{"compound": "wurtzite-kesterite Ag2ZnSiS4", "method": "DD-r2SCANH+SOC", "calculated band gap [eV]": 3.41, "observed": "optical gap = 3.28 eV (at an unstated temperature, by diffuse reflectance spectroscopy)"}
{"compound": "ordered Sn0.5Ge0.4Si0.1", "space_group": "I-4", "method": "DFT (r2SCAN)", "calculated band gap [eV]": 0.00}
{"compound": "Sb2Se2Te", "space_group": "R-3m", "system": "[11-20]–[0001] shear strain: +1.5%", "method": "r2SCAN+rVV10", "calculated band gap [eV]": 0.47}
{"compound": "potassium indium telluride (KInTe2)", "space_group": "I4/mcm", "method": "DFT-PBEsol", "calculated band gap [eV]": 0.92}
{"compound": "Zn2SnGeP4", "space_group": "I-4", "system": "+3.6% shear strain between [100] and [001]", "method": "mTASK", "calculated band gap [eV]": 1.74}
{"compound": "francium silver sulfide (FrAgS)", "space_group": "Cmcm", "method": "HISS+SOC", "calculated band gap [eV]": 3.00}
{"compound": "GeO", "space_group": "P213", "method": "hybrid DFT (HSE06)", "calculated band gap [eV]": 3.56}
{"compound": "chalcostibite CuSbS2", "space_group": "Pnma", "system": "(001)-plane biaxial strain: -1.5%, cell clamped out of plane", "method": "r2SCAN0", "calculated band gap [eV]": 2.51, "observed": "unstrained CuSbS2 (Pnma): band gap = 1.5 eV (approximate)"}